1. In2GaAlP4 (P3m1), at 6 GPa: PET-MAD-S 1.6 (machine-learned potential) volume per atom 21.4 Å3/atom
2. ScAlBi₂O₆ (Cm, No. 8): MACE-MPA-0 (machine-learned potential) volume per atom 13.7 Å3/atom
3. CuAuMg₆Zn₄ (Imm2, No. 44): LDA volume per atom 15.9 Å3/atom
4. ordered In₀.₅Ga₀.₅P (Cmmm, No. 65), at 1.5 GPa: PBEsol+D3 volume per atom 23.3 Å3/atom
5. Cd₄SSe₂Te (P2/m, No. 10): PBEsol volume per atom 22.8 Å3/atom
6. stannite copper manganese tin selenide, -1% isotropic strain within the (001) plane: N12 volume per atom 22.8 Å3/atom
7. LuCoPO (P4/nmm), +0.75% biaxial strain in the (001) plane: r2SCAN volume per atom 13.9 Å3/atom
8. CaMgSe₂ (Cmcm, No. 63): PBEsol volume per atom 24.9 Å3/atom
9. 8H-SiC (P63mc), +1% biaxial strain in the (0001) plane: PBEsol volume per atom 10.5 Å3/atom [lab value: unstrained SiC (8-layer polytype, P63mc): volume 10.34 Å³/atom (diffraction)]
10. Ga₂AlPSb₂ (I4̄m2, No. 119): LDA volume per atom 20.2 Å3/atom
11. NaSr₂LaSe₄ (P2/m, No. 10): PET-OMat-S (machine-learned potential) volume per atom 30.0 Å3/atom
12. L12 AlCu₃ (Pm3̄m, No. 221), at 3 GPa: rMS-RPBEl volume per atom 12.0 Å3/atom
13. lead metaniobate (C2/m, No. 12), +3% isotropic strain within the (001) plane: r2SCAN volume per atom 15.3 Å3/atom [lab value: unstrained PbNb2O6 (R3m): volume 13.62 Å³/atom (diffraction)]
14. tellurium disulfide (C2, No. 5): HSE06+D3(BJ) volume per atom 25.3 Å3/atom
15. Hg₃SeTe₂ (Imm2, No. 44): r2SCAN volume per atom 33.4 Å3/atom
16. MgRuIrAl (F-43m): PBEsol volume per atom 13.8 Å3/atom